LDA predicts that orthorhombic Nb3AsP2 (Fdd2, orthorhombic) has an E_f of -1.0 eV atom⁻¹.
MACE-MPA-0 (machine-learned potential) gives orthorhombic PbMg (Pmma, orthorhombic) (+3% biaxial strain in (001), no Poisson relaxation) (remark: without LO-TO splitting) a highest phonon wavenumber at q = 0 (without LO–TO splitting) of 145 cm⁻¹.
WC gives an isolated sheet of SnVSe4 a DOS within ~0.2 eV of E_F of 0.469 states/eV per atom, a near-E_F spin polarization of 49.13 % and a largest local magnetic moment (spin contribution) of 0.812 Bohr magnetons.
PBEsol gives NbGa3 (I4/mmm) (at 10 GPa) a calculated band gap of 0.0 eV.
PET-OMAD-S (machine-learned potential) gives orthorhombic Nb7TiN8 (Pmmm, orthorhombic) an E_f of -1.3 eV atom⁻¹.
PBEsol predicts that tetragonal Zr2SrBaO6 (P4/mmm, tetragonal) (remark: doubtful) has a directionally averaged hole effective mass (harmonic mean) of 1.206 m_e.
revPBE gives hexagonal ordered Si0.5Sn0.5 (P63mc, hexagonal) an average volume per atom of 28 Å³ per atom.
When Cu2SrO3 (Cmmm) is measured, a = 3.93 Å (290 K, powder X-ray diffraction, on the paper's own axes). r²SCAN predicts that orthorhombic Cu2SrO3 (Cmmm, orthorhombic) ((010) plane strained biaxially by -3.6%) has an a of 3.790 Å, a lattice constant b of 11.79 Å, a c-axis lattice parameter of 3.388 Å, a theoretical density of 5.762 g cm⁻³, a nearest-neighbor distance averaged over all atoms of 2.012 Å and a shortest Sr–neighbor distance in the first coordination shell of 2.542 Å.
MACE-MPA-0 (machine-learned potential) gives trigonal AlCo2Si2 (P-3m1, trigonal) (under +1.12% shear between [11-20] and [0001]) an energy difference ΔE with respect to the unstrained lattice of 0.350 meV/atom and a shear stress component of 0.804 GPa.
PBEsol gives 2H-CuInO2 (P63/mmc) (+2% uniaxial strain along [0001]) an average lateral strain of -0.810 %.
PBE gives tetragonal IrMn3C (P-4m2, tetragonal) a net magnetization of 0.0 μB/atom.
PET-OMat-S+D3(BJ) (machine-learned potential) predicts that monoclinic ordered SnS0.6Se1.4 (Cm, monoclinic) has an arithmetic mean of the Voigt and Reuss shear moduli of 18.63 GPa, an aggregate Young's modulus Y (VRH) of 47.50 GPa and a Poisson's ratio ν_H in the Hill approximation of 0.275.
When InSb (zincblende, F-43m) is measured, the bulk modulus is 47 GPa. RPBE gives wurtzite InSb (P63mc) a bulk modulus B_0 of 33 GPa.
In experiments on NiSb2 (Pnnm), a = 5.184, b = 6.318, c = 3.481 Å (diffraction, on the paper's own axes). In experiments on unstrained NiSb2 (marcasite, Pnnm), the density is 8.01 g/cm³ (298 K). PBE gives NiSb2 (Pnnm) (+2.4% biaxial strain in the (001) plane) an a of 5.346 Å, a lattice constant b of 6.522 Å, a c-axis lattice parameter of 3.799 Å, a theoretical density of 7.577 g cm⁻³, a nearest-neighbor distance averaged over all atoms of 2.602 Å and a shortest Ni–neighbor distance in the first coordination shell of 2.602 Å.
r²SCAN predicts that tetragonal PaCl4 (I41/amd, tetragonal) (remark: without LO-TO splitting) has a highest phonon wavenumber at q = 0 (without LO–TO splitting) of 318 cm⁻¹.
LDA gives tetragonal FeTe (P4/nmm, tetragonal) a calculated band gap of 0.0 eV.
PET-OMAD-S (machine-learned potential) predicts that monoclinic Ga3B3As2Sb4 (Cm, monoclinic) has an arithmetic mean of the Voigt and Reuss shear moduli of 44.29 GPa and an aggregate Young's modulus Y (VRH) of 111.1 GPa.
PBEsol predicts that trigonal Al3SbAs2 (P3m1, trigonal) (remark: doubtful) has an electron effective mass of 0.10 m_e.
MACE-MPA-0 (machine-learned potential) gives scheelite-type TcKO4 (I41/a, tetragonal) (under 3 GPa) a lowest ω_opt(Γ) (< 0 if imaginary) of 81.01 cm⁻¹.
PBEsol gives tetragonal SnSi5 (I-4m2, tetragonal) a theoretical density of 3.240 g cm⁻³, a nearest-neighbor distance averaged over all atoms of 2.404 Å, an a of 3.964 Å, a c-axis lattice parameter of 16.91 Å and an avg. NN distance at the Sn site (4 neighbors) of 2.545 Å.
PBE predicts that rhombohedral AlCdHg4Sr2 (R-3m, rhombohedral) has an average volume per atom of 27 Å³ per atom.
PBE+D3(BJ) predicts that orthorhombic SnMgO2 (Imma, orthorhombic) (under uniaxial strain of -2.4% in the [010] direction) has a directionally averaged hole effective mass (harmonic mean) of 0.486 m_e, an energy difference ΔE with respect to the unstrained lattice of 6.472 meV/atom and a uniaxial tensile stress (negative in compression) of -5.208 GPa.
PBEsol gives monoclinic NbTiCN (Cm, monoclinic) ((001) plane strained biaxially by +1.5%) a DOS within ~0.4 eV of E_F of 0.352 states/eV per atom, an energy difference ΔE with respect to the unstrained lattice of 7.929 meV/atom and a ⟨σ_∥⟩ (tension positive) of 8.374 GPa.
LDA gives trigonal Ni2CoSi6 (P-3m1, trigonal) (under +6.75% shear between [1-100] and [0001]) a DOS within ~0.2 eV of E_F of 0.193 states/eV per atom, an energy difference ΔE with respect to the unstrained lattice of 13.71 meV/atom and a shear stress component of 5.263 GPa.